Calculated properties

## 3C-SiC (F-43m, No. 216), +1% uniaxial strain along [001]
PBEsol on HSE06 bands+SOC results
isotropic average of the electron mobility at T = 300 K: 2238 cm²/Vs
electron mobility along the stress direction at 300 K: 2917 cm²/Vs
mean electron mobility transverse to the applied stress at 300 K: 1899 cm²/Vs
directionally averaged hole mobility at 300 K: 223.2 cm²/Vs
300 K mobility of holes in the loading direction: 201.4 cm²/Vs
μ_p (⊥ stress, avg., 300 K): 234.2 cm²/Vs
lab value: unstrained SiC (3C, F-43m): hole mobility = 0.004 m²/(V s) (300 K); unstrained SiC (β, F-43m): electron mobility = 0.1 m²/(V s), or 1000 cm²/(V s) (300 K, intrinsic)

## InAlN2 (R-3m, No. 166)
PBEsol on HSE06 bands+SOC results
isotropic average of the electron mobility at T = 300 K: 1082 cm²/Vs
electron mobility in the ab plane at 300 K: 1027 cm²/Vs
electron mobility (∥ c, 300 K): 1193 cm²/Vs
directionally averaged hole mobility at 300 K: 74.34 cm²/Vs
300 K ab-plane hole mobility μ_h: 52.51 cm²/Vs
μ_h along c at 300 K: 118.0 cm²/Vs

## zinc-blende InP (F-43m), +2% biaxial strain in the (110) plane
PBEsol on HSE06 bands+SOC results
isotropic average of the electron mobility at T = 300 K: 4033 cm²/Vs
electron mobility (strain-plane average, 300 K): 4069 cm²/Vs
out-of-plane electron mobility at 300 K under in-plane strain: 3960 cm²/Vs
directionally averaged hole mobility at 300 K: 320.8 cm²/Vs
300 K average hole mobility in the plane of the applied strain: 129.6 cm²/Vs
hole mobility μ_⊥ at 300 K (perpendicular to the strain plane): 703.0 cm²/Vs
lab value: unstrained InP (F-43m): electron mobility = 4600 cm²/(V s) (295 K), hole mobility = 150 cm²/(V s) (295 K)

## GaSrSiH (P3m1, No. 156), +1.2% biaxial strain in the (0001) plane
PBEsol on HSE06 bands+SOC results
isotropic average of the electron mobility at T = 300 K: 246.6 cm²/Vs
electron mobility (strain-plane average, 300 K): 323.2 cm²/Vs
out-of-plane electron mobility at 300 K under in-plane strain: 93.24 cm²/Vs
directionally averaged hole mobility at 300 K: 283.7 cm²/Vs
300 K average hole mobility in the plane of the applied strain: 311.3 cm²/Vs
hole mobility μ_⊥ at 300 K (perpendicular to the strain plane): 228.5 cm²/Vs

## AlGa2N3 (P3m1, No. 156)
PBEsol on HSE06 bands+SOC results
isotropic average of the electron mobility at T = 300 K: 1313 cm²/Vs
electron mobility in the ab plane at 300 K: 1311 cm²/Vs
electron mobility (∥ c, 300 K): 1318 cm²/Vs
directionally averaged hole mobility at 300 K: 59.56 cm²/Vs
300 K ab-plane hole mobility μ_h: 81.75 cm²/Vs
μ_h along c at 300 K: 15.17 cm²/Vs

## rock-salt MgSe (Fm-3m, No. 225), at 1.5 GPa
PBEsol on HSE06 bands+SOC results
isotropic average of the electron mobility at T = 300 K: 156.6 cm²/Vs
directionally averaged hole mobility at 300 K: 26.88 cm²/Vs

## AlScN2 (P4/mmm, No. 123)
PBEsol on HSE06 bands+SOC results
remark: doubtful
isotropic average of the electron mobility at T = 300 K: 437.8 cm²/Vs
electron mobility in the ab plane at 300 K: 626.4 cm²/Vs
electron mobility (∥ c, 300 K): 60.60 cm²/Vs
electron mobility along the stress direction at 300 K: 626.4 cm²/Vs
mean electron mobility transverse to the applied stress at 300 K: 343.5 cm²/Vs

## B3 BeTe, at 6 GPa
PBEsol on HSE06 bands+SOC results
isotropic average of the electron mobility at T = 300 K: 746.5 cm²/Vs
directionally averaged hole mobility at 300 K: 1038 cm²/Vs
lab value: BeTe (zincblende, F-43m) at ambient pressure: hole mobility = 20 cm²/(V s) (298 K)

## AlGaN2 (P4/mmm, No. 123)
PBEsol on HSE06 bands+SOC results
isotropic average of the electron mobility at T = 300 K: 1014 cm²/Vs
electron mobility in the ab plane at 300 K: 921.2 cm²/Vs
electron mobility (∥ c, 300 K): 1199 cm²/Vs
electron mobility (strain-plane average, 300 K): 921.2 cm²/Vs
out-of-plane electron mobility at 300 K under in-plane strain: 1199 cm²/Vs
lab value: Al0.5Ga0.5N (alloy, P63mc): electron mobility = 74 cm²/(V s) (film, 4.4e+18 carriers per cm³, n-type, Si-In co-doped), electron mobility = 33.6 cm²/(V s) (film, doped, 1.4e+18 carriers per cm³, 295 K, Hall mobility, van der Pauw Hall effect)

## InScN2 (P-4m2, No. 115), +2% biaxial strain in the (001) plane
PBEsol on HSE06 bands+SOC results
isotropic average of the electron mobility at T = 300 K: 643.6 cm²/Vs
electron mobility (strain-plane average, 300 K): 710.7 cm²/Vs
out-of-plane electron mobility at 300 K under in-plane strain: 509.4 cm²/Vs
directionally averaged hole mobility at 300 K: 35.22 cm²/Vs
300 K average hole mobility in the plane of the applied strain: 33.59 cm²/Vs
hole mobility μ_⊥ at 300 K (perpendicular to the strain plane): 38.49 cm²/Vs

## zinc-blende CdS, -1.2% biaxial strain in the (001) plane
PBEsol on HSE06 bands+SOC results
isotropic average of the electron mobility at T = 300 K: 385.4 cm²/Vs
electron mobility (strain-plane average, 300 K): 384.6 cm²/Vs
out-of-plane electron mobility at 300 K under in-plane strain: 387.1 cm²/Vs
directionally averaged hole mobility at 300 K: 35.31 cm²/Vs
300 K average hole mobility in the plane of the applied strain: 36.31 cm²/Vs
hole mobility μ_⊥ at 300 K (perpendicular to the strain plane): 33.30 cm²/Vs
lab value: unstrained CdS (sphalerite, F-43m): electron mobility = 20 cm²/(V s); unstrained CdS (wurtzite, P63mc): hole mobility = 48 cm²/(V s)

## antifluorite Li2Se (Fm-3m), -1.6% uniaxial strain along [001]
PBEsol on HSE06 bands+SOC results
isotropic average of the electron mobility at T = 300 K: 129.6 cm²/Vs
electron mobility along the stress direction at 300 K: 96.60 cm²/Vs
mean electron mobility transverse to the applied stress at 300 K: 146.1 cm²/Vs
directionally averaged hole mobility at 300 K: 30.13 cm²/Vs
300 K mobility of holes in the loading direction: 32.73 cm²/Vs
μ_p (⊥ stress, avg., 300 K): 28.83 cm²/Vs

## AlInPAs (P3m1, No. 156), -0.75% biaxial strain in the (0001) plane
PBEsol on HSE06 bands+SOC results
isotropic average of the electron mobility at T = 300 K: 192.4 cm²/Vs
electron mobility (strain-plane average, 300 K): 190.1 cm²/Vs
out-of-plane electron mobility at 300 K under in-plane strain: 197.0 cm²/Vs
directionally averaged hole mobility at 300 K: 206.4 cm²/Vs
300 K average hole mobility in the plane of the applied strain: 254.6 cm²/Vs
hole mobility μ_⊥ at 300 K (perpendicular to the strain plane): 109.8 cm²/Vs

## wurtzite InN, -1.2% biaxial strain in the (0001) plane
PBEsol on HSE06 bands+SOC results
isotropic average of the electron mobility at T = 300 K: 4365 cm²/Vs
electron mobility (strain-plane average, 300 K): 4198 cm²/Vs
out-of-plane electron mobility at 300 K under in-plane strain: 4700 cm²/Vs
directionally averaged hole mobility at 300 K: 61.76 cm²/Vs
300 K average hole mobility in the plane of the applied strain: 68.88 cm²/Vs
hole mobility μ_⊥ at 300 K (perpendicular to the strain plane): 47.50 cm²/Vs
lab value: unstrained InN (wurtzite, P63mc): electron mobility = 3200 cm²/(V s), hole mobility = 30 cm²/(V s) (300 K)

## 2H-ZnS, at 8 GPa
PBEsol on HSE06 bands+SOC results
isotropic average of the electron mobility at T = 300 K: 532.6 cm²/Vs
electron mobility in the ab plane at 300 K: 531.8 cm²/Vs
electron mobility (∥ c, 300 K): 534.2 cm²/Vs
directionally averaged hole mobility at 300 K: 58.85 cm²/Vs
300 K ab-plane hole mobility μ_h: 67.57 cm²/Vs
μ_h along c at 300 K: 41.41 cm²/Vs
lab value: ZnS (cubic, F-43m) at ambient pressure: hole mobility = 0.001 m²/(V s) (298 K); ZnS (phase not stated): electron mobility = 165 cm²/(V s) (300 K, undoped); ZnS (phase not stated) at ambient pressure: hole mobility = 10 cm²/(V s) (300 K, high-purity); ZnS (wurtzite, P63mc) at ambient pressure: electron mobility = 165 cm²/(V s) (along c, drift mobility); ZnS (α, wurtzite, P63mc) at ambient pressure: electron mobility = 165 cm²/(V s) (in the basal plane); ZnS (β, zincblende, F-43m) at ambient pressure: hole mobility = 10 cm²/(V s)

## Al3GaN4 (P-4m2, No. 115), +3% uniaxial strain along [001]
PBEsol on HSE06 bands+SOC results
isotropic average of the electron mobility at T = 300 K: 545.4 cm²/Vs
electron mobility along the stress direction at 300 K: 634.0 cm²/Vs
mean electron mobility transverse to the applied stress at 300 K: 501.1 cm²/Vs
directionally averaged hole mobility at 300 K: 37.08 cm²/Vs
300 K mobility of holes in the loading direction: 21.07 cm²/Vs
μ_p (⊥ stress, avg., 300 K): 45.08 cm²/Vs
lab value: Al0.75Ga0.25N (alloy, P63mc): electron mobility = 26 cm²/(V s) (film, doped, 5.6e+18 carriers per cm³, 295 K, Hall mobility, Hall effect)

## MgGeN2 (R-3m, No. 166)
PBEsol on HSE06 bands+SOC results
isotropic average of the electron mobility at T = 300 K: 405.8 cm²/Vs
electron mobility in the ab plane at 300 K: 453.3 cm²/Vs
electron mobility (∥ c, 300 K): 310.7 cm²/Vs
directionally averaged hole mobility at 300 K: 72.22 cm²/Vs
300 K ab-plane hole mobility μ_h: 99.04 cm²/Vs
μ_h along c at 300 K: 18.58 cm²/Vs

## ZrLi2N2 (P-3m1, No. 164), -1.6% biaxial strain in the (0001) plane
PBEsol on HSE06 bands+SOC results
isotropic average of the electron mobility at T = 300 K: 56.44 cm²/Vs
electron mobility (strain-plane average, 300 K): 73.77 cm²/Vs
directionally averaged hole mobility at 300 K: 82.33 cm²/Vs
300 K average hole mobility in the plane of the applied strain: 109.7 cm²/Vs
hole mobility μ_⊥ at 300 K (perpendicular to the strain plane): 27.59 cm²/Vs

## ZnO (F-43m, No. 216), +0.75% biaxial strain in the (001) plane
PBEsol on HSE06 bands+SOC results
isotropic average of the electron mobility at T = 300 K: 313.1 cm²/Vs
electron mobility (strain-plane average, 300 K): 313.2 cm²/Vs
out-of-plane electron mobility at 300 K under in-plane strain: 312.8 cm²/Vs
lab value: unstrained ZnO (adamantine, P63mc): electron mobility = 200 cm²/(V s) (300 K, Hall mobility)

## GaBP2 (P-4m2, No. 115), -1.5% biaxial strain in the (001) plane
PBEsol on HSE06 bands+SOC results
isotropic average of the electron mobility at T = 300 K: 1259 cm²/Vs
out-of-plane electron mobility at 300 K under in-plane strain: 1895 cm²/Vs
directionally averaged hole mobility at 300 K: 643.8 cm²/Vs
300 K average hole mobility in the plane of the applied strain: 593.4 cm²/Vs

## zinc-blende GaP (F-43m, No. 216), at 0.5 GPa
PBEsol on HSE06 bands+SOC results
isotropic average of the electron mobility at T = 300 K: 281.0 cm²/Vs
directionally averaged hole mobility at 300 K: 244.1 cm²/Vs
lab value: GaP (F-43m) at ambient pressure: electron mobility = 250 cm²/(V s) (300 K, handbook's upper value for pure samples); GaP (sphalerite, F-43m) at ambient pressure: hole mobility = 150 cm²/(V s) (293 K)

## cubic ZnTe, at 1.5 GPa
PBEsol on HSE06 bands+SOC results
isotropic average of the electron mobility at T = 300 K: 1506 cm²/Vs
directionally averaged hole mobility at 300 K: 192.5 cm²/Vs
lab value: ZnTe (zinc blende, F-43m) at ambient pressure: hole mobility = 100 cm²/(V s) (approximate); ZnTe (zincblende, F-43m) at ambient pressure: electron mobility = 340 cm²/(V s) (300 K)

## InNaSe2 (R-3m, No. 166)
PBEsol on HSE06 bands+SOC results
isotropic average of the electron mobility at T = 300 K: 78.70 cm²/Vs
electron mobility in the ab plane at 300 K: 86.62 cm²/Vs
electron mobility (∥ c, 300 K): 62.85 cm²/Vs
directionally averaged hole mobility at 300 K: 10.45 cm²/Vs
300 K ab-plane hole mobility μ_h: 14.56 cm²/Vs
μ_h along c at 300 K: 2.241 cm²/Vs

## zinc-blende BN, +2% biaxial strain in the (001) plane
PBEsol on HSE06 bands+SOC results
isotropic average of the electron mobility at T = 300 K: 974.1 cm²/Vs
electron mobility (strain-plane average, 300 K): 1206 cm²/Vs
out-of-plane electron mobility at 300 K under in-plane strain: 511.0 cm²/Vs
directionally averaged hole mobility at 300 K: 533.3 cm²/Vs
300 K average hole mobility in the plane of the applied strain: 552.4 cm²/Vs
hole mobility μ_⊥ at 300 K (perpendicular to the strain plane): 495.2 cm²/Vs
lab value: BN (cubic, F-43m): hole mobility = 500 cm²/(V s) (300 K, p-type, acceptor concentration 5e18 cm-3); unstrained BN (cubic, F-43m): electron mobility = 200 cm²/(V s) (300 K)

## zinc-blende GaAs
PBEsol on HSE06 bands+SOC results
isotropic average of the electron mobility at T = 300 K: 9119 cm²/Vs
electron mobility along the stress direction at 300 K: 9119 cm²/Vs
mean electron mobility transverse to the applied stress at 300 K: 9119 cm²/Vs
directionally averaged hole mobility at 300 K: 402.1 cm²/Vs
300 K mobility of holes in the loading direction: 402.1 cm²/Vs
μ_p (⊥ stress, avg., 300 K): 402.1 cm²/Vs
lab value: electron mobility = 0.85 m²/(V s) (zinc blende, 298 K), hole mobility = 400 cm²/(V s) (zincblende, 300 K, pure)

## zinc-blende CdTe, +1% biaxial strain in the (001) plane
PBEsol on HSE06 bands+SOC results
isotropic average of the electron mobility at T = 300 K: 1294 cm²/Vs
electron mobility (strain-plane average, 300 K): 1288 cm²/Vs
out-of-plane electron mobility at 300 K under in-plane strain: 1306 cm²/Vs
directionally averaged hole mobility at 300 K: 109.4 cm²/Vs
300 K average hole mobility in the plane of the applied strain: 99.12 cm²/Vs
hole mobility μ_⊥ at 300 K (perpendicular to the strain plane): 129.9 cm²/Vs
lab value: unstrained CdTe (F-43m): hole mobility = 100 cm²/(V s) (295 K); unstrained CdTe (zincblende, F-43m): electron mobility = 1000 cm²/(V s) (300 K)

## Li3P (Fm-3m, No. 225)
PBEsol on HSE06 bands+SOC results
isotropic average of the electron mobility at T = 300 K: 94.13 cm²/Vs
directionally averaged hole mobility at 300 K: 51.34 cm²/Vs

## CdBeSSe (P3m1)
PBEsol on HSE06 bands+SOC results
isotropic average of the electron mobility at T = 300 K: 342.4 cm²/Vs
electron mobility in the ab plane at 300 K: 295.1 cm²/Vs
electron mobility (∥ c, 300 K): 437.1 cm²/Vs
directionally averaged hole mobility at 300 K: 45.91 cm²/Vs
300 K ab-plane hole mobility μ_h: 50.88 cm²/Vs
μ_h along c at 300 K: 35.98 cm²/Vs

## BAlN2 (P-4m2, No. 115)
PBEsol on HSE06 bands+SOC results
remark: doubtful
isotropic average of the electron mobility at T = 300 K: 661.4 cm²/Vs
electron mobility in the ab plane at 300 K: 775.5 cm²/Vs

## Mg2CaN2 (P-3m1, No. 164)
PBEsol on HSE06 bands+SOC results
isotropic average of the electron mobility at T = 300 K: 324.7 cm²/Vs
electron mobility in the ab plane at 300 K: 293.7 cm²/Vs
electron mobility (∥ c, 300 K): 386.7 cm²/Vs
electron mobility (strain-plane average, 300 K): 293.7 cm²/Vs
out-of-plane electron mobility at 300 K under in-plane strain: 386.7 cm²/Vs

## AlBP2 (R3m)
PBEsol on HSE06 bands+SOC results
isotropic average of the electron mobility at T = 300 K: 459.8 cm²/Vs
electron mobility in the ab plane at 300 K: 392.8 cm²/Vs
mean electron mobility transverse to the applied stress at 300 K: 392.8 cm²/Vs

## antiperovskite Ca3NSb
PBEsol on HSE06 bands+SOC results
isotropic average of the electron mobility at T = 300 K: 189.9 cm²/Vs
electron mobility along the stress direction at 300 K: 189.9 cm²/Vs
mean electron mobility transverse to the applied stress at 300 K: 189.9 cm²/Vs
directionally averaged hole mobility at 300 K: 273.0 cm²/Vs
300 K mobility of holes in the loading direction: 273.0 cm²/Vs
μ_p (⊥ stress, avg., 300 K): 273.0 cm²/Vs